Computed values

Task: estimate the DFT (PBEsol) result for tetragonal La₂NiCuC (space group P4/mmm) (at the lattice parameters of La₂NiZnC).
Answer: D(E) averaged from about 0.2 eV below to about 0.2 eV above EF 0.837 states/eV per atom, largest atomic spin magnetic moment 0.000 μB, isotropically averaged Drude plasma energy 4.212 eV, basal-plane Drude plasma energy ħω_p 3.472 eV, intraband plasma energy for polarisation parallel to the c axis 5.396 eV and product of resistivity and electron mean free path, averaged over directions 11.53 10⁻¹⁶ Ω m²

Task: estimate the HISS result for HfTi2V6Mn3 (space group Immm) (-2.4% biaxial strain in the (001) plane).
Answer: cell volume per atom 13.0 Å³ per atom

Q: What does DFT (PBEsol) give for tetragonal Mg₂ZnO₃ (space group I4/mmm) ([110] axis strained uniaxially by +2.4%) (remark: without LO-TO splitting)?
A: The highest Γ-point phonon frequency is 560 1/cm.

Q: What does DFT (r2SCAN) give for orthorhombic YScNi₂Al₄ (space group Amm2)?
A: The room-temperature resistivity is 21.1 uOhm cm.

Task: estimate the rVV10 result for hexagonal WSnS₂Se₂ (space group P6̄m2).
Answer: compression modulus 43 GPa

Q: What does r2SCAN+D3(BJ)-ATM+SOC give for Sc6Bi2SbS3 (space group C2/m)?
A: The cell volume per atom is 21.4 Å³ per atom.

Task: estimate the optB88-vdW result for trigonal HfSn₄Se₉Te (space group P3m1).
Answer: ΔEf -0.48 eV/atom

Task: estimate the DFT (PBEsol) result for orthorhombic Sc₅In₃N₈ (space group Pmmm) (remark: doubtful).
Answer: low-frequency dielectric constant 55.4

Task: estimate the DFT (PBEsol) result for Cs2AgInCl6 double perovskite (space group Fm-3m).
Answer: cell volume per atom 28.0 Å³ per atom
In experiments on Cs2AgInCl6 (Fm-3m), the volume is 28.68 Å³/atom (213 K, diffraction).

Q: What does DFT (PBEsol) give for Rb3BAs2 (space group C2/c) (+1.8% shear strain between [001] and [010]) (remark: without LO-TO splitting)?
A: The highest Γ-point phonon frequency is 973 1/cm.

Q: What does DFT (r2SCAN) give for orthorhombic Hg₄SeTe₃ (space group Amm2) (at the lattice parameters of Cd₄SeTe₃)?
A: The mean nearest-neighbour distance is 2.753 Å and the average distance from the Hg site to its 4 nearest neighbors is 2.795 Å.

Task: estimate the DFT (r2SCAN) result for tetragonal K₂TeBr₄I₂ (space group I4/m).
Answer: theoretical smallest valence-to-conduction band gap at the same k-point 2.351 eV

Task: estimate the hybrid DFT (HSE06) result for rhombohedral MgLa₂SnO₆ (space group R3̄) ([0001] axis strained uniaxially by +2.4%).
Answer: theoretical band gap Eg 5.94 eV

Task: estimate the hybrid DFT (HSE06) result for trigonal CaAlSnH (space group P3m1).
Answer: me* 0.21 m₀

Q: What does hybrid DFT (HSE06) give for monoclinic Ca₃Sn₂PbTe₆ (space group C2/m) (biaxially strained by +0.5% in the (001) plane)?
A: The theoretical band gap Eg is 0.76 eV.

Q: What does hybrid DFT (HSE06) give for monoclinic Pb₃SnSe₄ (space group C2/m)?
A: The ΔEf is -0.55 eV/atom.

Task: estimate the DFT-LDA result for trigonal BaMgAu₂Al₂ (space group P3̄m1).
Answer: cell volume per atom 22.0 Å³ per atom

Task: estimate the DFT (r2SCAN) result for PtPdSn4 (space group P4/mmm).
Answer: softest optical mode frequency at q = 0 (negative if unstable) 66.68 1/cm

Task: estimate the PET-OMAD-S (machine-learned potential) result for SrBiAsO6 (space group P312) (+2.4% biaxial strain in the (0001) plane) (remark: without LO-TO splitting).
Answer: highest Γ-point phonon frequency 619 1/cm

Task: estimate the OFR2 result for tetragonal Hf₃Zn₂In (space group P4/mmm) ([001] axis strained uniaxially by +0.5%).
Answer: cell volume per atom 18.5 Å³ per atom

Q: What does PET-OMat-S (machine-learned potential) give for tetragonal NbMo₅Pt₂ (space group P4̄m2)?
A: The cell volume per atom is 16.0 Å³ per atom.

Task: estimate the DFT (r2SCAN) result for Sr2OI2 (space group Ibam).
Answer: length of lattice vector a 7.549 Å, unit-cell parameter b 13.09 Å, c 6.510 Å, density 4.595 g/cc, mean nearest-neighbour distance 2.793 Å and average distance between I and its 10 nearest neighbours 3.706 Å
In the lab, Sr2OI2 (Ibam) shows a = 7.452, b = 12.983, c = 6.492 Å (re-indexing of a published X-ray powder pattern, on the paper's own axes).

Q: What does SevenNet-l3i5 (machine-learned potential) give for tetragonal CsK₂Br₃ (space group I4/mmm)?
A: The elastic-constant Debye temperature TD is 111.9 K.

Q: What does DFT (r2SCAN) give for monoclinic ScGaIn₂S₆ (space group Pm)?
A: The direction-averaged hole mass mh (harmonic mean) is 0.861 m₀, the Voigt–Reuss–Hill shear modulus is 17.21 GPa, the isotropic Young's modulus in the Voigt–Reuss–Hill (VRH) scheme is 44.52 GPa, the Hill-averaged Poisson ratio is 0.293 and the aggregate compressional wave velocity VP is 4.029 km/s.

Q: What does PET-OMat-S (machine-learned potential) give for rocksalt BaO (biaxially strained by +1% in the (001) plane) (remark: without LO-TO splitting)?
A: The highest Γ-point phonon frequency is 116 1/cm.
Experiment gives unstrained BaO (Fm-3m) a highest zone-centre phonon of 146 cm⁻¹ (infrared TO mode).

Task: estimate the DFT (PBEsol) result for monoclinic SrPbTi₂SnO₈ (space group Cm) (remark: doubtful).
Answer: direction-averaged hole mass mh (harmonic mean) 0.936 m₀

Q: What does hybrid DFT (HSE06) give for cubic Cs₂RbAsF₆ (space group Fm3̄m) ([110] axis strained uniaxially by +0.8%)?
A: The density is 4.164 g/cc, the mean nearest-neighbour distance is 2.380 Å, the smallest first-neighbour distance of cesium is 3.356 Å, the distance from cesium to the furthest atom in its first coordination sphere is 3.406 Å and the mean transverse normal strain is -0.293 %.

Q: What does hybrid DFT (HSE06) give for trigonal Ca₃Cu₂Zn₂P₄ (space group P3̄m1)?
A: The theoretical band gap Eg is 0.81 eV.

Task: estimate the PBEsol+D3 result for monoclinic AuAlS₂ (space group C2/c) (biaxially strained by +1.5% in the (001) plane).
Answer: theoretical band gap Eg 0.64 eV

Task: estimate the DFT-LDA result for rhombohedral S (1 GPa) (remark: without LO-TO splitting).
Answer: highest Γ-point phonon frequency 438 1/cm
Experimentally, S (R-3) at ambient pressure has a highest zone-centre phonon of 471 cm⁻¹ (183 K, Raman).

Q: What does hybrid DFT (HSE06) give for orthorhombic CsPSSe₂ (space group Immm)?
A: The theoretical band gap Eg is 2.40 eV.

Q: What does EAM (force field) give for Pd3AgCu2 (space group P-3m1) (+3.6% shear strain between [11-20] and [0001])?
A: The softest optical mode frequency at q = 0 (negative if unstable) is 37.25 1/cm.